Within PBE+D3, antifluorite dilithium telluride (uniaxial ε_[111] = +2.4%, ε_⊥ = 0) (remark: doubtful) is found to have a hole mass (harmonic mean over directions) of 0.376 m_e, an energy relative to the unstrained cell of 4.590 meV/atom and a uniaxial stress, positive in tension of 3.570 GPa.

antifluorite dirubidium sulfide ((001)-plane biaxial strain: +1.6%, cell clamped out of plane) was studied in MS2 (remark: doubtful), where its hole mass (harmonic mean over directions) equals 3.586 m_e.

ordered Mg0.5Zn0.5Te in P-4m2 ((001)-plane biaxial strain: +1%, cell clamped out of plane) was studied in MS2, where its hole mass (harmonic mean over directions) equals 0.327 m_e.

Within mBJ, sodium indate (NaInO2) in R-3m (uniaxial strain ε = +0.5% along [0001]) (remark: doubtful) is found to have a hole mass (harmonic mean over directions) of 1.865 m_e.

InAl2P2As in I-4m2 was studied in GGA-PBE, where its hole mass (harmonic mean over directions) equals 0.237 m_e.

ordered GeS0.5Te0.5 in R3m (biaxially strained by -0.75% in the (0001) plane) was studied in rev-vdW-DF2, where its hole mass (harmonic mean over directions) equals 0.223 m_e, its shear modulus (Hill average) equals 27.62 GPa, its Young's modulus (Hill average) equals 67.71 GPa, its elastic constant C11 equals 103.1 GPa and its elastic constant C12 equals 28.81 GPa.

Within GGA-PBEsol, dicalcium silicide (Ca2Si) in Fm-3m (remark: doubtful) is found to have a hole mass (harmonic mean over directions) of 0.502 m_e.

low quartz (silicon(IV) oxide) (biaxially strained by +1% in the (0001) plane) was studied in GGA-PBEsol (remark: doubtful), where its hole mass (harmonic mean over directions) equals 3.338 m_e.

Within optB88-vdW, ordered Sc0.5In0.5N in P-4m2 is found to have a hole mass (harmonic mean over directions) of 1.097 m_e.

zinc-blende ZnS in F-43m (+3% biaxial strain in the (001) plane) was studied in optB88-vdW, where its hole mass (harmonic mean over directions) equals 0.362 m_e, its energy relative to the unstrained cell equals 8.763 meV/atom and its mean in-plane stress, positive in tension equals 2.361 GPa. In experiments on unstrained ZnS (zincblende, F-43m), the hole mass is 0.59 m_e (300 K).

rhombohedral tetraaluminium tricarbide (15 GPa) was studied in GGA-PBE, where its hole mass (harmonic mean over directions) equals 0.784 m_e.

Within mBJ, In2ScN3 in P-3m1 is found to have a hole mass (harmonic mean over directions) of 0.497 m_e.

PbTiO3 in P4mm was studied in GGA-PBEsol, where its hole mass (harmonic mean over directions) equals 0.468 m_e, its shear modulus (Hill average) equals 47.76 GPa, its Young's modulus (Hill average) equals 120.7 GPa, its elastic constant C11 equals 255.1 GPa and its elastic constant C12 equals 109.1 GPa. Measurements on it find a Young's modulus of 81 GPa (298 K), a C11 of 237 GPa (tetragonal) and a C12 of 97 GPa (perovskite, 300 K, Brillouin scattering).

B1 lithium chloride (6 GPa) was studied in GGA-PBEsol, where its hole mass (harmonic mean over directions) equals 1.129 m_e.

GaAl2P2As in I-4m2 was studied in LDA, where its hole mass (harmonic mean over directions) equals 0.259 m_e, its shear modulus (Hill average) equals 47.72 GPa, its Young's modulus (Hill average) equals 120.5 GPa, its elastic constant C11 equals 158.0 GPa and its elastic constant C12 equals 33.01 GPa.

ordered Sc0.5Al0.5N in R3m (uniaxial strain ε = -0.8% along [1-100]) was studied in LAK (remark: doubtful), where its hole mass (harmonic mean over directions) equals 2.283 m_e.

Al4Sb3As in P-43m was studied in GGA-PBEsol, where its hole mass (harmonic mean over directions) equals 0.174 m_e, its shear modulus (Hill average) equals 30.91 GPa, its Young's modulus (Hill average) equals 78.67 GPa, its highest zone-centre vibration of the computed cell equals 348.8 cm⁻¹, its energy of mixing from AlAs and AlSb in the F-43m structure equals 23.06 meV/atom and its Poisson's ratio (Hill average) equals 0.273.

cubic boron monophosphide (biaxially strained by -3% in the (111) plane) was studied in WC, where its hole mass (harmonic mean over directions) equals 0.286 m_e.

ordered Ga0.5Al0.5N in R3m was studied in r²SCAN, where its hole mass (harmonic mean over directions) equals 0.520 m_e.

zinc-blende gallium monophosphide in F-43m was studied in GGA-PBEsol, where its hole mass (harmonic mean over directions) equals 0.206 m_e, its shear modulus (Hill average) equals 53.01 GPa, its Young's modulus (Hill average) equals 131.6 GPa, its elastic constant C11 equals 134.2 GPa and its elastic constant C12 equals 59.99 GPa. Experimentally, GaP (F-43m) has a hole mass of 0.67 m_e (sphalerite), a shear modulus of 56.5 GPa, a Young's modulus of 139 GPa (polycrystal, 298 K), a C11 of 140.5 GPa (quoted from Yogurtcu et al. 1981) and a C12 of 62.6 GPa (single crystal, Brillouin scattering).

PbZnS2 in P-4m2 was studied in GGA-PBEsol, where its hole mass (harmonic mean over directions) equals 0.562 m_e.

Within BLYP, γ-dimagnesium silicate (7.5 GPa) (remark: doubtful) is found to have a hole mass (harmonic mean over directions) of 2.993 m_e.

Within PW91, zinc-blende ZnSe in F-43m (+1.5% biaxial strain in the (001) plane) is found to have a hole mass (harmonic mean over directions) of 0.206 m_e, an energy relative to the unstrained cell of 2.251 meV/atom and a mean in-plane stress, positive in tension of 1.064 GPa. Experiment gives unstrained ZnSe (zincblende, F-43m) a hole mass of 0.6 m_e (300 K).

K4CdSb2 in R-3m was studied in LDA, where its hole mass (harmonic mean over directions) equals 1.431 m_e, its shear modulus (Hill average) equals 6.41 GPa, its Young's modulus (Hill average) equals 16.76 GPa, its elastic constant C11 equals 26.11 GPa and its elastic constant C12 equals 8.40 GPa.

dimagnesium titanate (Mg2TiO4) in Fd-3m (at the lattice parameters of Mg2SiO4) was studied in GGA-PBEsol, where its hole mass (harmonic mean over directions) equals 1.832 m_e.

BaAgSF in P4/nmm was studied in GGA-PBEsol, where its hole mass (harmonic mean over directions) equals 0.764 m_e, its shear modulus (Hill average) equals 28.66 GPa, its Young's modulus (Hill average) equals 74.48 GPa, its elastic constant C11 equals 111.0 GPa and its elastic constant C12 equals 34.78 GPa.

3C-carborundum in F-43m (biaxially strained by +2% in the (110) plane) was studied in GGA-PBEsol, where its hole mass (harmonic mean over directions) equals 0.493 m_e, its shear modulus (Hill average) equals 179.9 GPa, its Young's modulus (Hill average) equals 412.0 GPa, its energy relative to the unstrained cell equals 13.69 meV/atom and its mean in-plane stress, positive in tension equals 10.54 GPa. As measured, unstrained SiC (3C, F-43m) has a hole mass of 0.45 m_e. As measured, unstrained SiC (β, F-43m) has a Young's modulus of 400 GPa (ceramic). As measured, unstrained SiC (β, ZnS type, F-43m) has a shear modulus of 168 GPa.

Within r²SCAN, ordered AlP0.5As0.5 in P3m1 (biaxially strained by +2.4% in the (11-20) plane) is found to have a hole mass (harmonic mean over directions) of 0.340 m_e, an energy relative to the unstrained cell of 13.23 meV/atom and a mean in-plane stress, positive in tension of 3.992 GPa.

Cs2SnBr4Cl2 in I4/mmm was studied in optB88-vdW (remark: doubtful), where its hole mass (harmonic mean over directions) equals 1.094 m_e.

Within GGA-PBE, Ga2AlP3 in P3m1 is found to have a hole mass (harmonic mean over directions) of 0.234 m_e.

PbHCl in P4/nmm (on the lattice of PbFCl) was studied in LDA, where its hole mass (harmonic mean over directions) equals 0.434 m_e.

ordered Cd0.5Zn0.5S in P-4m2 was studied in MS2, where its hole mass (harmonic mean over directions) equals 0.373 m_e.